optB86b-vdW gives ordered SnSe0.8S0.2 (R-3m, no. 166) a ΔH_f of -0.46 eV per atom.
DFT-r2SCAN predicts that Be2Si5N8 (P21/m, no. 11) has a ΔH_f of -1.26 eV per atom.
DFT-HSE06 gives Bi3RuO7 (P-1, no. 2) a ΔH_f of -1.07 eV per atom.
DFT-r2SCAN gives BaCa4Ge2N6 (C2/m, no. 12) a ΔH_f of -0.91 eV per atom.
DFT-HSE06 predicts that Na2Cd3SnO6 (Fddd, no. 70) has a ΔH_f of -1.36 eV per atom.
DFT-r2SCAN gives CoFe4Te4 (Pmm2, no. 25) a ΔH_f of -0.10 eV per atom.
DFT-r2SCAN gives HfTaWGe (Cmcm, no. 63) a ΔH_f of -0.42 eV per atom.
DFT-r2SCAN predicts that TlPdF5 (P212121, no. 19) has a ΔH_f of -1.68 eV per atom.
In the lab, BeF2 (phase not stated) shows a formation enthalpy of -241.2 kcal/mol (298 K). r2SCAN+rVV10 gives BeF2 (Cmc21, no. 36) a ΔH_f of -3.48 eV per atom.
r2SCAN+rVV10 predicts that (NO2)BiF6 (Cmmm, no. 65) has a ΔH_f of -1.49 eV per atom.
DFT-r2SCAN predicts that Zn2PdPt2O8 (C2/m, no. 12) has a ΔH_f of -0.82 eV per atom.
r2SCAN+rVV10 predicts that Ag3AuSb4Te4 (Pc, no. 7) has a ΔH_f of -0.05 eV per atom.
optB86b-vdW predicts that LaZnSb2 (P21/c, no. 14) has a ΔH_f of -0.71 eV per atom.
r2SCAN+rVV10 gives CsYMgS3 (Cmcm, no. 63) a ΔH_f of -1.99 eV per atom.
DFT-r2SCAN gives LiCu2Sb (I4/mmm, no. 139) a ΔH_f of -0.14 eV per atom.
DFT-r2SCAN gives Rb2Sn2Te3 (I213) a ΔH_f of -0.66 eV per atom.
DFT-r2SCAN predicts that Hf4C3Br2 (P-3m1) has a ΔH_f of -1.23 eV per atom.
DFT-HSE06 gives Ru4Te7Se (R3) a ΔH_f of -0.56 eV per atom.
Experimentally, GaO(OH) (Pnma) has a formation enthalpy of -705.1 kJ/mol (powder, from solubility measurements and heat-capacity entropy). r2SCAN+rVV10 predicts that beta-GaO(OH) (Pmn21) has a ΔH_f of -1.77 eV per atom.
DFT-r2SCAN predicts that K2SbAsS4 (Pc) has a ΔH_f of -0.81 eV per atom.
DFT-r2SCAN predicts that CaLaC4 (P4/mmm, no. 123) has a ΔH_f of -0.20 eV per atom.
In the lab, YMg (Pm-3m) shows a formation enthalpy of -25.3 kJ/mol, or -0.131 eV per atom (by calorimetry). r2SCAN+rVV10 gives B2 YMg (Pm-3m, no. 221) a ΔH_f of -0.12 eV per atom.
r2SCAN+rVV10 predicts that ordered Mg0.5Hg0.125Cd0.25Zn0.125Sb2 (P1, no. 1) has a ΔH_f of -0.11 eV per atom.
revTPSS predicts that Mn2TiAl (Fm-3m, no. 225) has a ΔH_f of -0.34 eV per atom.
DFT-PBEsol predicts that Fe3GaTe2 (P63/mmc) has a ΔH_f of -0.14 eV per atom.
DFT-r2SCAN gives SrCa3Al4Si4 (P-6m2) a ΔH_f of -0.44 eV per atom.
r2SCAN+rVV10 gives ZrSe2 (Fd-3m, no. 227) a ΔH_f of -1.56 eV per atom.
DFT-r2SCAN predicts that ordered Ta0.5Nb0.5O2 (C2/m, no. 12) has a ΔH_f of -2.83 eV per atom.
DFT-r2SCAN gives Zr3TiN4 (P-3m1) a ΔH_f of -1.91 eV per atom.
DFT-r2SCAN predicts that FeCoNi2 (Cmcm, no. 63) has a ΔH_f of -0.09 eV per atom.
DFT-r2SCAN predicts that LiNbB4 (P6/mmm, no. 191) has a ΔH_f of -0.52 eV per atom.
DFT-r2SCAN gives Be2TiO4 (Cmmm, no. 65) a ΔH_f of -2.97 eV per atom.